Computed values

Calculations on CuInO [Cmme, orthorhombic] with DFT-PBEsol yield a length of lattice vector a of 5.944 Å, a b of 8.503 Å, a unit cell dimension c of 4.041 Å, a ρ of 6.320 g/cc and a mean nearest-neighbor separation of 1.992 Å. With PBE+U, we obtain for Co4Pr2Ba2O11 [I4/mmm, tetragonal] a length of lattice vector a of 5.633 Å and a unit cell dimension c of 15.36 Å. Calculations on Au2Ag [Immm, orthorhombic] with DFT-PBEsol yield a length of lattice vector a of 2.854 Å, a b of 4.097 Å, a unit cell dimension c of 8.643 Å, a ρ of 16.49 g/cc, a mean nearest-neighbor separation of 2.854 Å and a d_min(Au–first shell) of 2.854 Å. Calculations on a sheet of WMoSe4 (+0.75% uniaxial strain in its plane, at right angles to a shortest lattice vector) with DFT-PBEsol yield a length of lattice vector a of 3.267 Å, a b of 5.710 Å, a mean nearest-neighbor separation of 2.521 Å, a thickness between the outermost atoms of 3.333 Å, a d_min(Se–first shell) of 2.519 Å and a longest center-to-vertex distance in the Se coordination polyhedron of 2.529 Å. Calculations on AlB7P8 [Imm2, orthorhombic] (at 1.5 GPa) with PBE+D3(BJ) yield a length of lattice vector a of 3.258 Å, a b of 26.32 Å, a unit cell dimension c of 5.748 Å, a ρ of 2.361 g/cc, a mean nearest-neighbor separation of 1.875 Å and a d_min(Al–first shell) of 2.061 Å. Calculations on InNbO4 [Cmmm] (at 15 GPa) with DFT-PBEsol yield a length of lattice vector a of 6.618 Å, a b of 6.733 Å, a unit cell dimension c of 3.096 Å, a ρ of 6.541 g/cc, a mean nearest-neighbor separation of 1.967 Å and an average of the 6 shortest interatomic distances from the In site of 2.096 Å. With DFT (LDA), we obtain for LiBS2 [P3m1, trigonal] (-1% strain applied along the [0001] axis) a length of lattice vector a of 3.292 Å, a unit cell dimension c of 6.065 Å, a ρ of 2.389 g/cc, a mean nearest-neighbor separation of 1.944 Å, a d_min(B–first shell) of 1.753 Å and a longest center-to-vertex distance in the B coordination polyhedron of 1.753 Å. With DFT-PBEsol, we obtain for Sc4Te2Se [R-3m, rhombohedral] ((0001) biaxial strain, ε = -1%) a length of lattice vector a of 3.786 Å, a unit cell dimension c of 39.35 Å, a ρ of 5.242 g/cc, a mean nearest-neighbor separation of 2.805 Å, a d_min(Sc–first shell) of 2.672 Å and a longest center-to-vertex distance in the Sc coordination polyhedron of 3.239 Å. Calculations on PtLi2C2 [P-3m1, trigonal] with DFT-r2SCAN yield a length of lattice vector a of 3.844 Å, a unit cell dimension c of 5.186 Å, a ρ of 5.831 g/cc, a mean nearest-neighbor separation of 1.805 Å, a d_min(C–first shell) of 1.262 Å and a longest center-to-vertex distance in the C coordination polyhedron of 1.262 Å. With DFT-PBE, we obtain for Ru3PbO8 [Cmmm, orthorhombic] a length of lattice vector a of 6.555 Å, a b of 6.667 Å, a unit cell dimension c of 6.397 Å, a ρ of 7.584 g/cc, a mean nearest-neighbor separation of 1.984 Å and a d_min(Ru–first shell) of 1.936 Å. Calculations on BN [P-6m2, hexagonal] ((0001) biaxial strain, ε = -0.8%) with rev-vdW-DF2 yield a length of lattice vector a of 2.490 Å, a ρ of 2.370 g/cc, a mean nearest-neighbor separation of 1.438 Å, a d_min(B–first shell) of 1.438 Å, a longest center-to-vertex distance in the B coordination polyhedron of 1.438 Å and a perpendicular strain ε⊥ along the (0001) normal of -0.045 %. In the lab, unstrained BN (phase not stated) shows a density of 2.27 g/cm³ (ceramic). In the lab, unstrained BN (α-BN, graphite type, P-6m2) shows a = 2.504, c = 6.674 Å. With DFT-r2SCAN, we obtain for Pt5Ba [P6/mmm, hexagonal] ((0001) biaxial strain, ε = -0.75%) a length of lattice vector a of 5.542 Å, a unit cell dimension c of 4.340 Å, a ρ of 16.01 g/cc, a mean nearest-neighbor separation of 2.780 Å, a d_min(Pt–first shell) of 2.696 Å and a longest center-to-vertex distance in the Pt coordination polyhedron of 2.771 Å. Experiment gives unstrained Pt5Ba (CaCu5 type, P6/mmm) a density of 16.21 g/cm³ (X-ray density, X-ray powder diffraction). Experiment gives unstrained Pt5Ba (P6/mmm) a = 5.51, c = 4.34 Å (quoted from Pearson's handbooks).